Crystal  Space group  Case  Method  Remark  Result  lab value
KLiNb₂S₆  R32  -  MACE-MPA-0 (machine-learned potential)  -  volume 22 Å³ per atom  -
zinc-blende GaAs  F-43m  -0.75% biaxial strain in the (110) plane  PBE  -  energy relative to the unstrained cell 1.282 meV/atom; mean in-plane stress, positive in tension -1.044 GPa  -
Fe₃Pt  P4/mmm  in the unit cell of MnFe₃  PBEsol  -  lowest optical phonon at the zone centre (negative if imaginary) 172.1 cm⁻¹  -
MgGeSi2O6  R3  -  MACE-MPA-0 (machine-learned potential)  doubtful: it relaxed to a cell whose proportions differ from the given one's by over 8%  energy of formation -2.4 eV per atom  -
AlN₂Sc  P3m1  -1.2% [112̄0] uniaxial strain  PBEsol  -  static permittivity 12  -
Al₂CoNi  P2₁  under 3 GPa pressure  PBEsol  -  density of states within about 0.2 eV of the Fermi level 0.756 states/eV per atom  -
NbO₄V  Pmma  ferromagnetic (010) planes stacked antiferromagnetically  PBEsol  -  density of states within about 0.4 eV of the Fermi level 0.423 states/eV per atom; largest spin moment on one atom 0.478 μB; energy relative to the ferromagnetic start 52.97 meV per V atom  -
Al₂As₂Mg  R3̄m  -  PBEsol+D3(BJ)  -  density of states within about 0.2 eV of the Fermi level 0.055 states/eV per atom  -
CdMnO3  I4/mcm  -  PET-OMat-S (machine-learned potential)  -  highest zone-centre vibration of the computed cell 626.3 cm⁻¹  -
Sc4AlN5  Immm  +1.5% biaxial strain in the (001) plane  r²SCAN  -  longest distance from Al to its first shell of neighbours 2.263 Å; strain normal to the (001) plane -0.605 %  -
BiCl₉Cs₃Sb  P3m1  -  PBE  -  hole mass (harmonic mean over directions) 1.332 m_e  -
BiGe₂SbTe₅  R3m  under 6 GPa pressure  rev-vdW-DF2  -  lattice constant a 4.086 Å; lattice constant c 51.38 Å; density 7.469 g/cm³; mean distance to the nearest neighbour 2.909 Å; shortest distance from Ge to its first shell of neighbours 2.773 Å; longest distance from Ge to its first shell of neighbours 2.782 Å  -
NbMoRu6  P4/mmm  -  PBE  -  energy of formation -0.1 eV per atom  -
chromium(II) fluoride (CrF₂)  P2₁/c  +2.25% uniaxial deformation along [100], cell otherwise fixed  PBE  -  largest spin moment on one atom 4.059 μB  unstrained CrF2 (distorted rutile, P21/c): ordered moment = 4 μB (for Cr)
rock-salt rubidium hydride  -  -  PBEsol  -  volume 26 Å³ per atom  volume = 27.50 Å³/atom (diffraction)
Al₂AsSb  P4̄m2  -  PET-OMat-S (machine-learned potential)  -  shear modulus (Hill average) 32.76 GPa; Young's modulus (Hill average) 82.57 GPa; elastic constant C11 107.7 GPa; elastic constant C12 22.60 GPa; elastic constant C13 42.12 GPa; elastic constant C33 87.75 GPa  -
NiAs-type vanadium monosulfide  -  -  PBEsol  -  density of states within about 0.4 eV of the Fermi level 0.735 states/eV per atom  -
rock-salt sodium bromide  -  -  HSE06+D3(BJ)  -  calculated band gap 5.3 eV  band gap = 7.7 eV (single crystal)
MnP-type zirconium monotelluride  -  -  PBE  -  volume 25 Å³ per atom  volume = 24.20 Å³/atom (293 K, diffraction)
KAg4In6  P-6m2  -  PBEsol  -  energy of formation -0.1 eV per atom  -
LiMg₂Pt  Fm3̄m  +2% biaxial (111) strain at constant perpendicular cell length  TPSS  -  density of states within about 0.2 eV of the Fermi level 0.374 states/eV per atom; mean Fermi velocity 8.131 10⁵ m/s  -
MoS₂Te₆W₃  Pm  +2% biaxial (001) strain at constant perpendicular cell length  PBEsol  -  density of states within about 0.4 eV of the Fermi level 0.334 states/eV per atom  -
T′-La2CuO4  I4/mmm  +1% uniaxial strain along [100]  PBEsol  -  energy relative to the unstrained cell 0.602 meV/atom; uniaxial stress, positive in tension 1.502 GPa  -
GeO₄Sn₂Zn  P4mm  -  optB88-vdW  -  volume 18 Å³ per atom  -